We ran EV93 on a (10-10) slab of MgLaCu (space group #189) (13.2 Å film) and found that its theoretical Eg is 0.00 eV. When a (001) film of YAl (about 11 Å thick, with Si for the outermost Al) is calculated with HISS, the theoretical Eg is 0.00 eV. We ran BLYP on a (11-20) slab of La2YSc (space group #160) (3.5 Å film) and found that its theoretical Eg is 0.00 eV. We ran vdW-DF2 on a (010) slab of YO2 (space group #12) (5.6 Å film) and found that its theoretical Eg is 1.82 eV. When beta-ZnMoO4 is calculated with HSE06 hybrid DFT, the theoretical Eg is 3.72 eV. Measurements on it find a band gap of 3.22 eV (wolframite). When a (110) slab of La2InGa (space group #225) (8.1 Å film) is calculated with HSE12, the theoretical Eg is 0.00 eV. When B2 NpAs is calculated with PBEsol+SOC, the theoretical Eg is 0.00 eV. We ran DFT (PBEsol) on a (001) slab of Co2PtNi2 (space group #12) (4.0 Å film) and found that its theoretical Eg is 0.00 eV. When TiRhAs (space group #216) is calculated with HSE06 hybrid DFT, the theoretical Eg is 1.70 eV. We ran DFT-LDA on RuIr5 (space group #65) and found that its theoretical Eg is 0.00 eV. When SrYMg4Pt2 (space group #6) is calculated with HSE06 hybrid DFT, the theoretical Eg is 0.00 eV. We ran DFT (PBEsol) on a (110) slab of La4Sc (space group #139) (5.1 Å film) and found that its theoretical Eg is 0.00 eV. When a (100) slab of Au3Ag8 (space group #12) (4.4 Å film) is calculated with HISS, the theoretical Eg is 0.00 eV. We ran HSE06 hybrid DFT on a (010) slab of laurionite-type SrHOI (10.5 Å film) and found that its theoretical Eg is 4.35 eV. We ran rev-vdW-DF2 on PbO (space group #129) and found that its theoretical Eg is 1.31 eV. As measured, it has a band gap of 1.8 eV (tetragonal alpha-PbO (litharge), single crystal, reflectivity). When a (010) slab of NiCu5Al6 (space group #65) (6.2 Å film) is calculated with HSE12s, the theoretical Eg is 0.00 eV. We ran HSE06 hybrid DFT on the (100) surface of MgLaPdSi2 (space group I-4m2) (6.3 Å film) and found that its theoretical Eg is 0.00 eV. We ran HSE06 hybrid DFT on Sr2Rh (space group #225) and found that its theoretical Eg is 0.00 eV. When the (10-10) surface of ScMnGe (space group P-62m) (16.9 Å film) is calculated with HSE06 hybrid DFT, the theoretical Eg is 0.00 eV. We ran HSE06 hybrid DFT on a (110)-oriented film of SrCa4Mg (about 8 Å thick (on the ordered crystal's own axes), with Cd for the outermost Ca) and found that its theoretical Eg is 0.00 eV. When a (010) slab of Sc4ZrN5 (space group #71) (4.5 Å film) is calculated with HSE06 hybrid DFT, the theoretical Eg is 0.00 eV. When the (010) surface of Fe4Co4PtNi (space group Amm2) (5.4 Å film) is calculated with HSE06 hybrid DFT, the theoretical Eg is 0.00 eV. We ran HSE06 hybrid DFT on the (110) surface of TiTa2Nb2 (space group C2/m) (13.0 Å film) and found that its theoretical Eg is 0.00 eV. We ran r2SCAN+D3(BJ) on InGeTe3 (space group #148) and found that its theoretical Eg is 0.90 eV.